Calculated properties

- rhombohedral CaPrCo2O6 (R32): r2SCAN mean atomic volume 11 Å³/atom
- tetragonal LiBiPt2O4 (P4/nmm), temperature: 300: Boltzmann equation in r²SCAN directionally averaged lattice contribution to the thermal conductivity at 300 K (DFT, r2SCAN) 12.2 W m-1 K-1
- rhombohedral HfTaC2 (R-3m): r2SCAN heat of formation -0.9 eV atom⁻¹
- Ti2InC MAX phase: r2SCAN heat of formation -0.8 eV atom⁻¹
- PdH (P42/mmc): PBEsol logarithmic average phonon frequency ω_log 19.6 meV, clean-limit London penetration depth 42 nm, ξ0 (clean limit) 838 nm, spread of SC gap Δ(k) over the FS 87 %, electron–phonon coupling constant times mean square phonon energy 2211 meV²
- AuBiPo2 (R-3m): r²SCAN+rVV10 mean atomic volume 30 Å³/atom
- Na7TaAs4 (Pmn21): HSE06 calculated Eg^dir 1.98 eV, calculated fundamental gap including spin–orbit effects 1.82 eV
- tetragonal Ag2InAlTe4 (I-4): r²SCAN+rVV10 electron effective mass for density of states calculations 0.12 m0, electron effective mass in the lightest direction 0.12 m0, maximum directional electron effective mass 0.13 m0, CB to CB+1 separation ΔE at the CBM k-point 1.23 eV, density of states effective mass of holes mdh 0.82 m0, lowest hole effective mass in any crystal direction 0.52 m0
- trigonal CsGeIBr2 (P3_1): HSE06 calculated Eg 1.6 eV
- CaGeI4 (P21/m): r²SCAN+rVV10 electron effective mass for density of states calculations 2.36 m0, electron effective mass in the lightest direction 0.24 m0, maximum directional electron effective mass 46.67 m0, CB to CB+1 separation ΔE at the CBM k-point 0.26 eV, density of states effective mass of holes mdh 5.12 m0, lowest hole effective mass in any crystal direction 1.08 m0
- orthorhombic indium titanate (Imm2): PBE εs 11
- trigonal LaCuZnSb2 (P3m1): r2SCAN net magnetic moment μ 0.0 Bohr magnetons per atom
- monoclinic TcRhSi2 (P2_1): LDA TDDFT reflectance at 58.4 nm 27.6 %, TDDFT reflectance at 30.4 nm 0.78 %, TDDFT absorption depth at 58.4 nm 8.9 nm, TDDFT absorption depth at 30.4 nm 17.1 nm
- Bi2CdZnO6 (R3): vdW-DF3-opt2 mean atomic volume 14 Å³/atom
- cubic LiSr4B3N6 (Im-3m): r²SCAN+rVV10 CBM effective mass 0.40 m0
- tetragonal LaOsN2 (P4/mmm): phonons alone in PBEsol, at 300 K 300 K mean free path of conduction electrons 11.2 nm
- CsVTeO6 (P41): r2SCAN net magnetic moment μ 0.0 Bohr magnetons per atom
- orthorhombic PaRu (Cmcm): PBEsol, quasi-harmonic to first order PBEsol mean coefficient of linear thermal expansion (CLTE) between 300 and 1000 K 8.2 10⁻⁶/K, direction-averaged linear CTE at 300 K from PBEsol 8.0 10⁻⁶/K, mode-averaged Grüneisen parameter at 300 K calculated with the PBEsol functional 1.82
- orthorhombic Hf3HgN (Cmcm): r²SCAN+rVV10 net magnetic moment μ 0.0 Bohr magnetons per atom
- cubic CaIn (Pm-3m): r²SCAN, from the optical spectrum intraband plasma frequency 6.38 eV
- monoclinic NaLi2NbSe4 (C2/m): a symmetry test for polarity (on r²SCAN+rVV10's structure) intrinsic coercive electric field Ec 0.0 MV/cm
- hexagonal Na2LiSb (P6_3/mmc): r2SCAN heat of formation -0.6 eV atom⁻¹
- orthorhombic TiNiSi (Pnma): r2SCAN mean atomic volume 13 Å³/atom; vs experiment: volume 13.19 Å³/atom (diffraction)
- CsCl-type rhodium monosilicide: r2SCAN spectral bandwidth of optical hyperbolicity 0.00 eV, CIELAB chroma C*ab 8, lightness in CIE L*a*b* colour space 72, a* 7, b* color value (+ yellow, − blue) 5, minimum plasma energy over polarizations 7.01 eV